Computed values

HSE gives orthorhombic Cs2BiVO4(O2) [#19] a calculated Eg^dir of 4.20 eV.
HSE predicts that KAl3SnP4 [P3m1] has a calculated Eg^dir of 2.33 eV.
r2SCAN+rVV10 gives olivine lithium zinc bromide a calculated Eg^dir of 4.41 eV.
HSE predicts that orthorhombic CdZnTeS [#29] has a calculated Eg^dir of 2.10 eV, a volumetric mass density of 5.28 g/cm3 and an energy relative to the most stable decomposition products of 82 meV per atom.
HSE predicts that RbKSi6As6 [Pm] has a calculated Eg^dir of 1.46 eV.
r²SCAN gives monoclinic BaPbAl4O8 [#4] a calculated Eg^dir of 4.48 eV.
HSE gives tetragonal Ag3PSe4 [#121] a calculated Eg^dir of 1.38 eV.
HSE predicts that orthorhombic BaCaHgSb2 [#36] has a calculated Eg^dir of 0.34 eV.
HSE gives tetragonal Ba4PtP2 [#122] a calculated Eg^dir of 1.21 eV.
HSE predicts that 2H-SnS2 [P-3m1] has a calculated Eg^dir of 2.71 eV. As measured, it has a smallest direct gap of 2.88 eV (CdI2 type, single crystal, forbidden direct transitions, optical absorption).
r2SCANh predicts that orthorhombic LuAu2ScS4 [#26] has a calculated Eg^dir of 2.61 eV, a calculated Eg (with SOC) of 2.51 eV, a volumetric mass density of 7.09 g/cm3 and an energy relative to the most stable decomposition products of 54 meV per atom.
HSE gives hexagonal WMoS4 [#187] a calculated Eg^dir of 1.89 eV. In experiments on WMoS4 (alloy, P63/mmc), the smallest direct gap is 1.92 eV (80 K, reflectance).